First-principles data

We ran r2SCAN, from the Fermi surface on CaNiGa₄ (space group Cmcm) and found that its mean intraband plasma frequency is 5.43 eV. We ran r2SCAN meta-GGA on SrNd₄Si₃O₁₃ (space group P6₃) (remark: 4f moments left out) and found that its magnetic moment is 0.00 μB/atom. When a cubic Laves phase SrPt₂(100) slab is calculated with r2SCAN+rVV10, the surface energy is 1.46 J/m^2. We ran r2SCAN meta-GGA on ScRu3Al2 (space group Cmmm) and found that its ρ_calc is 7.79 g/cm^3, its energy above the convex hull of competing phases is 10 meV atom⁻¹, its cohesive energy is 5.67 eV/atom and its Fermi-level density of states is 0.82 per eV per atom. We ran Boltzmann equation in PET-MAD, on a structure that the potential relaxed and DFT didn't on MgSn₂O₃ (space group Cmcm) (temperature: 300) and found that its direction-averaged lattice thermal conductivity at 300 K from the phonon BTE with a machine-learning interatomic potential is 6.65 W m⁻¹ K⁻¹, its lattice contribution to the thermal conductivity at 300 K, maximum over all directions (Boltzmann transport, machine-learnt potential) is 10.92 W m⁻¹ K⁻¹, its smallest eigenvalue of κ_lat (ML potential, phonon BTE, T = 300 K) is 2.51 W m⁻¹ K⁻¹, its max-to-min anisotropy ratio of the phonon thermal conductivity at 300 K from BTE calculations with a machine-learned force field is 4.35, its isotropic average of κ_l at 300 K in the absence of isotopic disorder (MLFF-based Boltzmann transport calculation) is 6.77 W m⁻¹ K⁻¹ and its mean frequency-normalised phonon linewidth at 300 K from MLIP-based Boltzmann transport is 2.54 %. When the (01-12) surface of Ba3ZnTa2O9 (space group P-3m1) is calculated with r2SCAN+rVV10, the IP is 5.82 eV. When InCr(BO3)2 (space group R-3) is calculated with r2SCAN+U+rVV10, the ρ_calc is 4.98 g/cm^3 and the energy above the convex hull of competing phases is -1 meV atom⁻¹. When In6Ti2O13 (space group R-3) is calculated with r2SCAN meta-GGA, the bulk elastic modulus is 162 GPa. We ran r2SCAN meta-GGA on a Sc₃Ti₂N₄(101) slab (space group C2/m) and found that its E_vac − E_F is 2.71 eV. When HgAu2SnTeS3 (space group Cm) is calculated with r2SCAN+rVV10, the blueshift of the highest-frequency Raman-active mode under 1% linear compression is 3.77 cm⁻¹. We ran r2SCAN meta-GGA on Ni₃Si (space group Pm-3m) and found that its ρ(300 K) for 8 nm × 8 nm wire from r2SCAN is 61.6 micro-ohm cm. When Tb₂NiSi₃ (space group P6/mmm) is calculated with r2SCAN meta-GGA, the volume is 18.5 Å³/atom. When EuIrSi₃ (space group I4mm) is calculated with r2SCAN meta-GGA, the ρ_calc is 8.09 g/cm^3, the energy above the convex hull of competing phases is -49 meV atom⁻¹, the cohesive energy is 5.43 eV/atom and the Fermi-level density of states is 0.45 per eV per atom. We ran r2SCAN meta-GGA on Ti₂VMo₂ (space group I4mm) and found that its maximum local magnetic moment is 0.98 Bohr magnetons, its J_s is 0.00 T, its magnitude of the spin polarization at the Fermi level is 0.00 % and its magnetic energy difference ΔE = E_other − E_FM (lowest-energy other order) is -30.3 meV per magnetic atom. When BiCuTe₂ (space group Pnma) is calculated with r2SCAN meta-GGA, the bulk elastic modulus is 36 GPa. We ran HSE06 hybrid DFT on AgCo4GaSe8 (space group F-43m) and found that its theoretical E_g is 1.03 eV. When the (310) surface of Y4AuTe3 (space group Pm-3m) is calculated with r2SCAN+rVV10, the surface energy is 0.83 J/m^2. When Ba2ZnSe3 (space group Pnma) is calculated with r2SCAN+rVV10, the ΔE_f is -1.89 eV/atom. We ran r2SCAN+rVV10 on Ag3SbTe4 (space group C2/m) and found that its volume is 26.2 Å³/atom. When GaGeS₃ (space group P-31m) is calculated with r2SCAN+rVV10, the bulk elastic modulus is 39 GPa. When chalcopyrite MgSnAs2 (space group I-42d) (temperature: 300) is calculated with Boltzmann equation in PBEsol, the average phonon thermal conductivity at 300 K from Boltzmann transport with the PBEsol functional is 8.85 W m⁻¹ K⁻¹, the lattice thermal conductivity along the least conductive direction at 300 K (BTE, PBEsol) is 8.63 W m⁻¹ K⁻¹, the lattice thermal conductivity anisotropy κ_max/κ_min at 300 K (PBEsol, BTE) is 1.08, the PBEsol-BTE average phonon linewidth normalized by frequency at 300 K is 1.05 % and the coherence fraction κ_C/κ_L at 300 K (PBEsol, BTE) is 1.36 %. When NaNi3S3 (space group P63/m) is calculated with r2SCAN+rVV10, from the Fermi surface, the mean intraband plasma frequency is 2.59 eV. When ordered CoSeI₀.₅Cl₀.₅ (space group Pmm2) is calculated with r2SCAN+rVV10, the ΔE_f is -0.41 eV/atom. When ordered MgTe₀.₇₅S₀.₂₅ (space group Pmm2) is calculated with HSE06 hybrid DFT, the theoretical E_g (direct) is 2.73 eV. When Y₄Bi₃ (space group I-43d) is calculated with r2SCAN+rVV10, the maximum local magnetic moment is 0.37 Bohr magnetons, the J_s is 0.17 T, the magnitude of the spin polarization at the Fermi level is 31 % and the magnetic energy difference ΔE = E_other − E_FM (lowest-energy other order) is 28 meV per magnetic atom. In experiments on MgWO4 (P2/c), the band gap is 4.95 eV (77 K, excitation threshold of thermally stimulated luminescence). We ran QSGW on wolframite-type MgWO4 (space group P2/c) and found that its theoretical E_g is 6.47 eV. We ran r2SCAN+U on MnFeO3 (space group Ibca) (gap: own, wavelength: 614, thickness: 200) and found that its theoretical offset of the absorption edge above E_g is 0.34 eV, its theoretical Kane energy parameter of the lowest vertical band-to-band transition is 0.01 eV, its real refractive index (614 nm) is 2.88 and its refractive-index anisotropy at 614 nm is 0.054. We ran r2SCAN's bands fitted to HSE06's (with spin-orbit coupling) on Na₂ZnPtO₄ (space group P2/m) and found that its HSE06 band gap of the underlying bands, including spin–orbit coupling is 2.70 eV. When Zn2Si3O8 (space group P4332) is calculated with MPB, on r2SCAN with the gap of HSE06, the shortest wavelength with anomalous dispersion in a waveguide is 529 nm. When beta-GaS (space group P6₃/mmc) (temperature: 600, bands: hse06, doping: 19) is calculated with r2SCAN's bands fitted to HSE06's (with spin-orbit coupling), the band gap (+) or band overlap (−) of the band structure used, in HSE06 with SOC is 2.29 eV. In experiments on Ni2B (I4/mcm), the volume is 8.82 Å³/atom (diffraction). When Ni₂B (space group I4/mcm) is calculated with the RPA on the volume (on r2SCAN's orbitals), the RPA equilibrium volume is 8.81 Å³/atom. We ran Boltzmann equation in r2SCAN+rVV10 on Ca₂GaGeN (space group P2₁/m) and found that its relative coherence contribution to the lattice thermal conductivity at 300 K (dispersion-corrected r2SCAN) is 4.13 %, its ratio of maximum to minimum directional lattice thermal conductivity at 300 K from the Boltzmann transport equation with the r2SCAN functional is 2.10, its lattice contribution to the thermal conductivity along the least conducting axis at 300 K, calculated by solving the BTE with the r²SCAN functional is 2.35 W m⁻¹ K⁻¹, its average frequency-normalised phonon broadening at 300 K from r2SCAN including dispersion interactions is 2.1 % and its average κ_L at 300 K (BTE, r2SCAN) is 3.93 W m⁻¹ K⁻¹.